Crystal; Symmetry; System; Functional; V/N [A^3/atom]; measured
Mo2S3Te; #156; -; DFT (LDA); 18.5; -
c-BAs; -; (001) in-plane biaxial strain of -2.4%; DFT-PBEsol; 13.1; unstrained BAs (F-43m): volume = 13.63 Å³/atom (diffraction)
Al2PAs; #160; (0001) in-plane biaxial strain of +2.4%; GFN1-xTB (tight binding); 22.2; -
ZnSiAs2; #160; -; DFT-PBEsol; 21.7; -
Mo3Ag; #166; -; EAM (force field); 16.4; -
Ta2O5; #65; ε_[100] = +1.5%, uniaxial; DFT-PBEsol; 13.9; unstrained Ta2O5 (Pmmm): volume = 12.73 Å³/atom (diffraction)
TaCr4C5; R-3m; -; PET-OMat-S (machine-learned potential); 9.1; -
ScInSi2O7; #5; -; DFT-r2SCAN; 11.8; -
delta-ZrH2; #225; -; CHGNet 0.3.0 (machine-learned potential); 9.3; ZrH2 (I4/mmm): volume = 9.13 Å³/atom (diffraction)
L12 Pd3Au; Pm-3m; -; PET-OMAD-S (machine-learned potential); 15.1; -
RuZrSi; #189; (11-20) in-plane biaxial strain of +3%; DFT-PBE; 16.7; unstrained RuZrSi (P-62m): volume = 15.78 Å³/atom (diffraction)
Ga2In2P2SbAs; #1; -; PET-MAD-S 1.6 (machine-learned potential); 25.6; -
TaSbS5; I4mm; -; DFT-PBEsol; 33.0; -
TiHfSi2; #11; (100) in-plane biaxial strain of +3%; DFT-PBEsol; 16.5; -
Co2Hf; #227; -; PET-OMAD-S (machine-learned potential); 12.9; volume = 13.68 Å³/atom (diffraction)
BiNi2Y5; #140; -; DFT-PBEsol; 24.1; -
AlLuSc2O6; #187; -; MACE-MPA-0+D3(BJ) (machine-learned potential); 11.9; -
NiRu; #123; ε_[100] = +3%, uniaxial; DFT-PBEsol; 12.0; -
ScSbSeTe2; #160; -; PBE+D3(BJ); 27.7; -
TaMo; Cmmm; -; DFT-PBEsol; 16.3; -
GaInSe2; #123; (001) in-plane biaxial strain of +3%; DFT-PBEsol; 23.1; -
WMoO6; Pmm2; -1.2% biaxial strain in the (001) plane; PET-OMat-S (machine-learned potential); 14.2; -
ZrWAlC; P3m1; P3m1 order with 33% unlike pairs; DFT-PBEsol; 14.7; -
Ti3VSi4; Pmmm; -; DFT-PBEsol; 13.8; -